Simulation summary

## ZnGeN2 (No. 156)
PBE results
remark: without LO-TO splitting
highest-frequency Γ mode without LO–TO splitting: 736 1/cm
experimental value: ZnGeN2 (Pna21): highest zone-centre phonon = 785.9 cm⁻¹ (single crystal, polarized micro-Raman)

## NbKO3 (No. 99), -1.5% uniaxial deformation along [110]
r2SCAN+D3(BJ)-ATM results
remark: without LO-TO splitting
highest-frequency Γ mode without LO–TO splitting: 625 1/cm
experimental value: unstrained NbKO3 (orthorhombic perovskite, Amm2): highest zone-centre phonon = 600 cm⁻¹ (ceramic, 300 K, Raman)

## ordered Mg0.5Zn0.5F2 (No. 65)
LDA results
remark: doubtful; without LO-TO splitting
highest-frequency Γ mode without LO–TO splitting: 529 1/cm

## ZnHgSTe (No. 25), (001) plane strained biaxially by -0.8%
PBE results
remark: without LO-TO splitting
highest-frequency Γ mode without LO–TO splitting: 227 1/cm

## HfCoNa2O4 (No. 12)
PET-OMat-S (machine-learned potential) results
remark: without LO-TO splitting
highest-frequency Γ mode without LO–TO splitting: 591 1/cm

## δ-SnAu (No. 194), -2% uniaxial deformation along [11-20]
PBEsol results
remark: without LO-TO splitting
highest-frequency Γ mode without LO–TO splitting: 160 1/cm

## Lu2YLaO6 (No. 164)
MACE-MPA-0 (machine-learned potential) results
remark: without LO-TO splitting
highest-frequency Γ mode without LO–TO splitting: 591 1/cm

## AlY2Sc2N5 (No. 160)
MACE-MPA-0 (machine-learned potential) results
remark: without LO-TO splitting
highest-frequency Γ mode without LO–TO splitting: 631 1/cm

## AlYLa2O6 (No. 12)
SevenNet-0 (machine-learned potential) results
remark: without LO-TO splitting
highest-frequency Γ mode without LO–TO splitting: 659 1/cm

## TiSiC2 (No. 6)
PET-OMat-S (machine-learned potential) results
remark: without LO-TO splitting
highest-frequency Γ mode without LO–TO splitting: 785 1/cm

## C15 Zn2Hf
PBEsol results
remark: without LO-TO splitting
highest-frequency Γ mode without LO–TO splitting: 287 1/cm

## orthorhombic Ca2Si, under +3.6% shear between [100] and [010]
r2SCAN results
remark: without LO-TO splitting
highest-frequency Γ mode without LO–TO splitting: 271 1/cm